Simulation summary

Task: estimate the r²SCAN result for wurtzite MgTe.
Answer: average volume per atom 33.8 Å^3/atom
When it is measured, the volume is 33.00 Å³/atom (diffraction).

Q: What does vdW-DF2 give for CaF2-type NiSi2?
A: The average volume per atom is 14.6 Å^3/atom.
Measurements on NiSi2 (Fm-3m) find a volume of 13.17 Å³/atom (diffraction).

Task: estimate the GGA-PBEsol result for NaAgHgTe2 in P-4m2.
Answer: average volume per atom 29.5 Å^3/atom

Task: estimate the r²SCAN result for ScLuAl2O6 in P21/c.
Answer: average volume per atom 11.1 Å^3/atom

Task: estimate the MACE-MPA-0 (machine-learned potential) result for MgZnTi2O6 in Cm.
Answer: average volume per atom 12.0 Å^3/atom

Task: estimate the GGA-PBE result for TaNbRu5Pt in Pmm2 (-1% biaxial strain in the (001) plane).
Answer: average volume per atom 14.7 Å^3/atom

Q: What does PET-OMat-S (machine-learned potential) give for LiCuMn2O4 in P-1 (-1.2% biaxial strain in the (001) plane)?
A: The average volume per atom is 11.8 Å^3/atom.

Q: What does PET-MAD-S 1.6 (machine-learned potential) give for PbSi3C2Ge2 in P3m1?
A: The average volume per atom is 16.3 Å^3/atom.

Task: estimate the GGA-PBE result for ZrTiO4 in Cmmm.
Answer: average volume per atom 11.9 Å^3/atom

Task: estimate the PBE+U result for Li2FeBO4 in Pc.
Answer: average volume per atom 9.4 Å^3/atom

Q: What does PET-OMat-S (machine-learned potential) give for LiAu2Sb2 in I4/mmm (at 1.5 GPa)?
A: The average volume per atom is 24.3 Å^3/atom.

Q: What does revPBE give for V3PdCu3In in P4mm?
A: The average volume per atom is 14.6 Å^3/atom.

Q: What does vdW-DF2 give for cubic KTaO3?
A: The average volume per atom is 13.5 Å^3/atom.
As measured, it has a volume of 12.69 Å³/atom (298 K, diffraction).

Task: estimate the r2SCAN+rVV10 result for NaAuC2N2 in R-3 (10 GPa).
Answer: average volume per atom 13.4 Å^3/atom

Task: estimate the GGA-PBE result for Ge5Si in I-4m2.
Answer: average volume per atom 23.3 Å^3/atom

Q: What does PET-OMAD-S (machine-learned potential) give for Co2ZrSi6 in P-3m1 ((11-20) in-plane biaxial strain of -2%)?
A: The average volume per atom is 14.0 Å^3/atom.

Q: What does GGA-PBE give for ordered In0.25Ga0.75P in R3m?
A: The average volume per atom is 22.2 Å^3/atom.

Q: What does CHGNet 0.3.0 (machine-learned potential) give for Ba2FeNbO6 in Amm2 (-0.5% biaxial strain in the (001) plane)?
A: The average volume per atom is 14.0 Å^3/atom.

Task: estimate the r²SCAN result for TaRuIrCo in Pmmm (under uniaxial strain of -1.6% in the [100] direction).
Answer: average volume per atom 13.8 Å^3/atom

Q: What does SevenNet-l3i5 (machine-learned potential) give for GaAlNAs in P3m1 ((0001) in-plane biaxial strain of -1%)?
A: The average volume per atom is 16.7 Å^3/atom.

Task: estimate the GGA-PBEsol result for InGa2AlSe6 in R3.
Answer: average volume per atom 22.1 Å^3/atom

Task: estimate the GFN1-xTB (tight binding) result for Ge3Si5C4 in P3m1 (at 3 GPa).
Answer: average volume per atom 15.3 Å^3/atom

Q: What does PET-OMat-S (machine-learned potential) give for VReIr6 in P-6m2 ((10-10) in-plane biaxial strain of +0.75%)?
A: The average volume per atom is 14.4 Å^3/atom.

Task: estimate the PET-OMAD-S+D3(BJ) (machine-learned potential) result for HfSnS4 in P-3m1.
Answer: average volume per atom 20.7 Å^3/atom